formula & symmetry & system & lab value & theory & remark & result \\
\hline
La$_{3}$YSc$_{4}$Sb$_{4}$ & I4mm & - & - & MVS & - & density of states within about 0.4 eV of the Fermi energy 0.878 states/eV per atom \\
SrCa$_{2}$Zn$_{2}$Ga$_{2}$ & R-3m & - & - & r2SCAN & - & density of states within about 0.2 eV of the Fermi energy 0.348 states/eV per atom \\
NbPt$_{3}$ & P4/mmm & - & - & HSE06 & without LO-TO splitting & maximum zone-center phonon frequency (no LO-TO splitting) 233 cm-1 \\
Ru2Ag & R32 & - & - & r²SCAN+D3(BJ)+SOC & - & density of states within about 0.2 eV of the Fermi energy 1.389 states/eV per atom \\
Fe$_{4}$CoGa & P4/mmm & - & - & HSE06 & - & density of states within about 0.4 eV of the Fermi energy 0.318 states/eV per atom; spin polarization near the Fermi level -30.87 %; maximum site-projected spin moment 3.265 μ_B \\
NiAs-type CrTe & - & - & volume = 21.31 Å³/atom (diffraction) & optB86b-vdW & - & volume per atom 22 Å3/atom \\
L12 TiPt$_{3}$ & Pm-3m & -2% strain applied along the [111] axis & - & r2SCAN & without LO-TO splitting & maximum zone-center phonon frequency (no LO-TO splitting) 184 cm-1 \\
TaPt & P4/mmm & - & - & PBEsol & - & density of states within about 0.2 eV of the Fermi energy 0.540 states/eV per atom; ⟨v$_{F}$⟩ 6.586 10⁵ m/s; shear modulus (VRH average) 129.9 GPa; polycrystalline Young's modulus (Hill) 336.3 GPa; elastic stiffness c11 503.0 GPa; elastic stiffness c12 108.4 GPa \\
LaSc5O9 & Cm & - & - & PBEsol & - & max. Γ phonon freq. (computed cell) 663.7 cm-1 \\
Ag4Ta2AsPO12 & P1 & - & - & GW (G0W0@r²SCAN) & - & calculated E$_{gap}$ 3.8 eV \\
Na2LiPSe4 & I-4 & - & - & AM05 & doubtful: it includes the strain energy of another functional's geometry & ΔE$_{f}$ -0.7 eV per atom \\
In4Sn4Bi3Sb & P-43m & - & - & PET-OMAD-S (machine-learned potential) & doubtful: the cell and its end members may not have kept one structure & InSnBi–InSnSb mixing energy (F-43m endmembers as reference) -2.632 meV/atom \\
SnGe & P-6m2 & - & - & PBEsol & - & frequency of the lowest Γ-point optical mode (negative values denote imaginary frequencies) 33.55 cm-1 \\
SrZnOTe & Cmc21 & - & - & HSE06 & - & ΔE$_{f}$ -1.7 eV per atom \\
pyrite-type SnO$_{2}$ & Pa-3 & -0.5% strain applied along the [111] axis & - & r2SCAN & - & frequency of the lowest Γ-point optical mode (negative values denote imaginary frequencies) 107.4 cm-1 \\
RbCsS & F-43m & - & - & HSE06 & - & calculated E$_{gap}$ 2.9 eV \\
Ba$_{2}$MgSb$_{2}$ & P-3m1 & - & - & r²SCAN-L & - & volume per atom 39 Å3/atom \\
Hf$_{2}$CuRh & P4/mmm & - & - & PBEsol & - & volume per atom 17 Å3/atom \\
Ca$_{3}$Cd$_{2}$ & P-3m1 & - & - & PBEsol & - & incompressibility 28 GPa \\
Ga$_{2}$AlNP$_{2}$ & I-4m2 & -2.4% isotropic strain within the (001) plane & - & r2SCAN & - & strain-induced change in total energy 11.18 meV/atom; average in-plane stress (σ$_{xx}$ + σ$_{yy}$)/2 (tensile > 0) -4.438 GPa \\
Ga$_{5}$PN$_{3}$Sb & R3m & - & - & PBEsol & - & volume per atom 16 Å3/atom \\
RbReCl$_{6}$ & R-3 & - & - & SevenNet-0 (machine-learned potential) & - & volume per atom 30 Å3/atom \\
GaAl$_{3}$As$_{4}$ & P-43m & +1.5% isotropic strain within the (001) plane & - & PET-OMat-S+D3(BJ) (machine-learned potential) & - & volume per atom 23 Å3/atom \\
Au$_{5}$InF$_{8}$ & I-4 & in the Ag$_{5}$InF$_{8}$ lattice & - & r2SCAN & - & frequency of the lowest Γ-point optical mode (negative values denote imaginary frequencies) 17.30 cm-1 \\
SrCu2Al9 & P6/mmm & - & - & MACE-MPA-0 (machine-learned potential) & - & ΔE$_{f}$ -0.1 eV per atom \\
Rb2CdF2Br2 & I4/mmm & - & - & r2SCAN & - & volume per atom 26 Å3/atom \\
Mg2Cd2Se3Te & Cm & - & - & PET-OMAD-S (machine-learned potential) & - & shear modulus (VRH average) 30.31 GPa; polycrystalline Young's modulus (Hill) 76.78 GPa; ν$_{VRH}$ 0.267; longitudinal acoustic velocity (polycrystalline average) 4.041 km/s; transverse elastic wave velocity in the polycrystal 2.280 km/s; Debye temperature from elastic constants 266.6 K \\
Li$_{3}$Tl & Fm-3m & +0.5% isotropic strain within the (111) plane & unstrained Li3Tl (Fe3Al type (D0_3), Fm-3m): a = 6.671 Å & r2SCAN & - & a-axis length 6.660 Å; crystallographic density D$_{x}$ 5.065 g/cm³; ⟨d$_{NN}$⟩ 2.870 Å; minimum distance from Li to its nearest neighbors 2.869 Å; maximum distance from Li to its first-shell neighbors 2.888 Å; lattice strain perpendicular to the (111) planes -0.163 % \\
Nb3WCN2 & Imm2 & - & - & r²SCAN+SOC & - & volume per atom 12 Å3/atom \\
Ni$_{2}$S & Cmcm & in the Ni$_{2}$Se lattice & - & r²SCAN+rVV10 & without LO-TO splitting & maximum zone-center phonon frequency (no LO-TO splitting) 363 cm-1 \\
Cd3SSeTe & Imm2 & - & - & PET-OMat-S (machine-learned potential) & - & ΔE$_{f}$ -0.6 eV per atom \\
PdCu$_{4}$In & Cmmm & - & - & r2SCAN & - & a-axis length 4.206 Å; b 7.284 Å; unit-cell parameter c 5.352 Å; crystallographic density D$_{x}$ 9.628 g/cm³; ⟨d$_{NN}$⟩ 2.511 Å; Pd–neighbour distance averaged over the 14 closest atoms 2.727 Å \\